Calculated properties

When WO2 (P4_2/mnm, #136) (cell parameters taken from PbO2) is calculated with r²SCAN (remark: without LO-TO splitting), the maximum zone-center phonon frequency (no LO-TO splitting) is 386 cm-1.
We ran r2SCAN+rVV10 on half-Heusler TiCoAs (F-43m, #216) (P = 5 GPa) (remark: without LO-TO splitting) and found that its maximum zone-center phonon frequency (no LO-TO splitting) is 310 cm-1.
We ran MACE-MPA-0 (machine-learned potential) on Zr2HfO6 (P-3m1, #164) (P = 7.5 GPa) (remark: without LO-TO splitting) and found that its maximum zone-center phonon frequency (no LO-TO splitting) is 651 cm-1.
When TiMoCN (R3m, #160) is calculated with SevenNet-0 (machine-learned potential) (remark: without LO-TO splitting), the maximum zone-center phonon frequency (no LO-TO splitting) is 517 cm-1.
We ran PBE+D3(BJ) on Sn3MgO4 (Amm2) (remark: without LO-TO splitting) and found that its maximum zone-center phonon frequency (no LO-TO splitting) is 565 cm-1.
We ran PET-OMat-S (machine-learned potential) on HfSiGe2 (P-4m2, #115) (remark: without LO-TO splitting) and found that its maximum zone-center phonon frequency (no LO-TO splitting) is 338 cm-1.
We ran GGA-PBEsol on ScZnInO4 (R3m, #160) ((0001) in-plane biaxial strain of +3%, no out-of-plane cell relaxation) (remark: without LO-TO splitting) and found that its maximum zone-center phonon frequency (no LO-TO splitting) is 567 cm-1.
We ran SevenNet-0 (machine-learned potential) on Mg3Na2P2S (P4/mmm) (-2.4% biaxial strain in the (001) plane) (remark: without LO-TO splitting) and found that its maximum zone-center phonon frequency (no LO-TO splitting) is 362 cm-1.
We ran GGA-PBE on In4GaAs2Bi3 (I-4m2) (on the lattice of In4GaAs2Sb3) (remark: doubtful: differences from other cells or methods may come from unequal k-meshes, smearings or other settings; without LO-TO splitting) and found that its maximum zone-center phonon frequency (no LO-TO splitting) is 206 cm-1.
When alpha-PtO2 (P-3m1, #164) ((0001) in-plane biaxial strain of +2.4%) is calculated with PET-MAD-S 1.6+D3(BJ) (machine-learned potential) (remark: without LO-TO splitting), the maximum zone-center phonon frequency (no LO-TO splitting) is 549 cm-1. Experimentally, unstrained PtO2 (α, P-3m1) has a highest zone-centre phonon of 560 cm⁻¹ (Eg, highest of Raman-active modes only, Raman scattering).
We ran DFT-LDA on PdGeAs (F-43m, #216) (cell parameters taken from NiGeAs) (remark: without LO-TO splitting) and found that its maximum zone-center phonon frequency (no LO-TO splitting) is 235 cm-1.
When ordered Ge0.25Si0.75 (R3m, #160) ((0001) in-plane biaxial strain of +1.5%) is calculated with GGA-PBEsol (remark: without LO-TO splitting), the maximum zone-center phonon frequency (no LO-TO splitting) is 475 cm-1. Experiment gives Ge0.25Si0.75 (diamond-type random alloy, Fd-3m) a highest zone-centre phonon of 502 cm⁻¹ (film, 300 K, Raman scattering).
When BaCuSeF (P4/nmm) is calculated with PET-MAD-S 1.6 (machine-learned potential) (remark: without LO-TO splitting), the maximum zone-center phonon frequency (no LO-TO splitting) is 270 cm-1.
We ran GGA-PBEsol on wurtzite ZnS (+0.75% uniaxial deformation along [0001]) (remark: without LO-TO splitting) and found that its maximum zone-center phonon frequency (no LO-TO splitting) is 333 cm-1. When unstrained ZnS (F-43m) is measured, the highest zone-centre phonon is 278 cm⁻¹ (at 16 K, by Raman scattering).
When hcp Pt ((0001) in-plane biaxial strain of +4.5%) is calculated with EAM (force field) (remark: without LO-TO splitting), the maximum zone-center phonon frequency (no LO-TO splitting) is 142 cm-1.
When cubic BaF2 (Fm-3m) (-3% biaxial strain in the (110) plane) is calculated with revTPSS (remark: without LO-TO splitting), the maximum zone-center phonon frequency (no LO-TO splitting) is 267 cm-1. Measurements on unstrained BaF2 (fluorite, Fm-3m) find a highest zone-centre phonon of 240.9 cm⁻¹ (single crystal, 300 K, Raman spectroscopy).
When Ca2TiPtO6 (C2/m, #12) is calculated with MACE-MPA-0+D3(BJ) (machine-learned potential) (remark: without LO-TO splitting), the maximum zone-center phonon frequency (no LO-TO splitting) is 732 cm-1.
When CdCl2 (P-4m2) is calculated with PBE+D3(BJ) (remark: without LO-TO splitting), the maximum zone-center phonon frequency (no LO-TO splitting) is 235 cm-1.
When an ultrathin sheet of TaPBr is calculated with GGA-PBE (remark: without LO-TO splitting), the maximum zone-center phonon frequency (no LO-TO splitting) is 361 cm-1.
When HfMoN2 (P-3m1) is calculated with SevenNet-l3i5 (machine-learned potential) (remark: without LO-TO splitting), the maximum zone-center phonon frequency (no LO-TO splitting) is 553 cm-1.
We ran MACE-MPA-0 (machine-learned potential) on PtFe5 (Cmmm, #65) (remark: without LO-TO splitting) and found that its maximum zone-center phonon frequency (no LO-TO splitting) is 261 cm-1.
We ran PET-MAD-S 1.6 (machine-learned potential) on HfZr2Nb2N5 (Cm) (remark: without LO-TO splitting) and found that its maximum zone-center phonon frequency (no LO-TO splitting) is 544 cm-1.
We ran GGA-PBEsol on zircon-type ScPO4 (I4_1/amd, #141) (-1.5% uniaxial deformation along [110]) (remark: without LO-TO splitting) and found that its maximum zone-center phonon frequency (no LO-TO splitting) is 1057 cm-1.
We ran PET-OMat-S (machine-learned potential) on Co5Pt3Ni2 (P4/mmm, #123) (remark: without LO-TO splitting) and found that its maximum zone-center phonon frequency (no LO-TO splitting) is 251 cm-1.
When TiSi (Cmmm, #65) is calculated with r²SCAN (remark: without LO-TO splitting), the maximum zone-center phonon frequency (no LO-TO splitting) is 366 cm-1.
We ran MACE-MPA-0 (machine-learned potential) on HfZrTi2N4 (Pmmm) (remark: without LO-TO splitting) and found that its maximum zone-center phonon frequency (no LO-TO splitting) is 579 cm-1.
We ran SevenNet-l3i5 (machine-learned potential) on PbSn2Se3 (P-3m1) (remark: without LO-TO splitting) and found that its maximum zone-center phonon frequency (no LO-TO splitting) is 153 cm-1.
We ran EAM (force field) on Co2PtNi2 (R-3m) (remark: without LO-TO splitting) and found that its maximum zone-center phonon frequency (no LO-TO splitting) is 301 cm-1.
When gamma-P3N5 (Imm2) (+2.4% biaxial strain in the (001) plane, other dimensions held) is calculated with GGA-PBEsol (remark: without LO-TO splitting), the maximum zone-center phonon frequency (no LO-TO splitting) is 1143 cm-1.
We ran PET-OMat-S (machine-learned potential) on B2 MgAu (Pm-3m) (remark: without LO-TO splitting) and found that its maximum zone-center phonon frequency (no LO-TO splitting) is 188 cm-1.
When Nb3WO8 (Cmmm, #65) is calculated with CHGNet 0.3.0 (machine-learned potential) (remark: doubtful: it relaxed to a cell whose proportions differ from the given one's by over 8%; without LO-TO splitting), the maximum zone-center phonon frequency (no LO-TO splitting) is 454 cm-1.
We ran PET-OMAD-S (machine-learned potential) on rock-salt PbSe (Fm-3m, #225) ((111) in-plane biaxial strain of -2%) (remark: without LO-TO splitting) and found that its maximum zone-center phonon frequency (no LO-TO splitting) is 61 cm-1. As measured, unstrained PbSe (Fm-3m) has a zone-centre TO phonon of 44 cm⁻¹ (300 K).